Calculated properties

ordered In0.25Ga0.25Al0.5N (space group R3m), biaxial ε_∥ = -1.2%, (0001) plane; PET-OMAD-S (machine-learned potential); volume: 12 Å³ per atom
Sc2N (space group P-3m1); optB88-vdW; volume: 16 Å³ per atom
rutile GeO2 (space group P42/mnm); LDA; volume: 9 Å³ per atom; vs observed: volume 9.22 Å³/atom (diffraction)
carbon (space group Fd-3m), [111] axis strained uniaxially by +1.2%; GFN1-xTB (tight binding); volume: 6 Å³ per atom; vs observed: unstrained C (Fd-3m): volume 5.67 Å³/atom (293 K, diffraction)